Calculated properties

Within PBE force theorem, Monte Carlo, copper fluoride (Cu5F14) (P-1, no. 2) (transition: Curie) is found to have a Curie temperature by the force theorem of 281 K.

Within r2SCAN, barium manganese bismuth antimonide (BaMnBiSb) (I4/mmm, no. 139) is found to have a lead of parallel spins over the best other order of -306 meV per magnetic atom.

Within r2SCAN+rVV10, chromium osmium bromide (CrOsBr8) (C2, no. 5) is found to have a magnetic moment of 0.00 μB/atom.

copper iron chloride (CuFeCl4) (Cmcm, no. 63) was studied in r2SCAN+rVV10, where its splitting of the conduction edge between the spins equals 0.00 eV.

rubidium lead oxide (Rb2Pb2O3) (P4_2/nnm, no. 134) was studied in r2SCAN+rVV10, where its formation energy equals -1.41 eV/atom.

Within HSE06, Cs2AgLuBr6 (Fm-3m) is found to have a calculated band gap of 4.27 eV.

Within HSE06, antiperovskite Mg3SbN is found to have a calculated least direct gap of 1.56 eV. Experiment gives Mg3SbN (Pm-3m) a smallest direct gap of 1.3 eV (film, 295 K, optical absorption onset).

SnGeS2 (Cm, no. 8) was studied in G0W0@r2SCAN, where its least direct gap by G0W0 from r2SCAN equals 1.81 eV and its excess of the least direct gap over the band gap by G0W0 from r2SCAN equals 0.10 eV.

delafossite AgTaN2 (R-3m, no. 166) was studied in HSE06, where its calculated least direct gap equals 2.09 eV.

Within r2SCAN+U, iron scandium oxide (FeSc3O6) (R32, no. 155) is found to have a largest atomic moment of 3.96 μB, a magnetisation of 0.00 T and a lead of parallel spins over the best other order of -95 meV per magnetic atom.

Within r2SCAN+D3, GdSI (Pmmn, no. 59) is found to have a formation energy of -2.04 eV/atom.

CsAl(CN2)2 (I-42d, no. 122) was studied in HSE06, where its calculated band gap equals 4.97 eV.

LaTh6Au3 (P63mc) was studied in r2SCAN, where its volume equals 29.9 Å³/atom.

cubic BaUO3 was studied in r2SCAN, where its largest atomic moment equals 1.62 μB, its magnetisation equals 0.26 T, its size of the spin polarisation at Fermi level equals 100 % and its lead of parallel spins over the best other order equals 6.7 meV per magnetic atom.

strontium indium tantalum oxide (Sr2InTaO6) (P2_1/m, no. 11) was studied in HSE06, where its calculated least direct gap equals 5.16 eV. Experiment gives Sr2InTaO6 (P21/c) a band gap of 3.84 eV (powder, diffuse reflectance).

Within a test of r2SCAN's magnetic order (no splitting calculated), Fe(OH)F (Pnma, no. 62) is found to have a mean altermagnetic splitting in HSE06 of 0.000 eV.

Within r2SCAN, lead oxide (PbO) (P4/nmm, no. 129) is found to have a volume of 21.2 Å³/atom. In experiments on PbO (P4/nmm), the volume is 19.64 Å³/atom (2 K, diffraction).

NaLi5F6 (C2/m) was studied in HSE06, where its volume equals 8.9 Å³/atom.

intermetallic ZrTi3Mo2 (Cmmm, no. 65) was studied in r2SCAN, where its density equals 6.83 g/cm³, its energy above competing phases equals 97 meV/atom, its cohesive energy equals 5.16 eV/atom and its states at Fermi level equals 1.22 per eV per atom.

Within r2SCAN+rVV10, NbVO4 (I41/a) is found to have a density of 5.24 g/cm³, an energy above competing phases of 12 meV/atom, a cohesive energy of 6.70 eV/atom and a states at Fermi level of 0.03 per eV per atom.

cubic KTaO3 was studied in r2SCANh, where its formation energy equals -2.93 eV/atom. As measured, it has a formation enthalpy of -1408 kJ/mol (perovskite, powder, calorimetry).

perovskite CsCdF3 was studied in r2SCAN, where its electronic permittivity by r2SCAN equals 2.53.

Ba5GeO3 (Cmcm) was studied in the learned potential PET-MAD, where its height above the crystal of the lowest other structure found, in a learned potential at its own relaxed structures equals 23 meV per atom.

Within PBE, intermetallic TbMgPd (P-62m, no. 189) is found to have a bulk modulus of 71 GPa.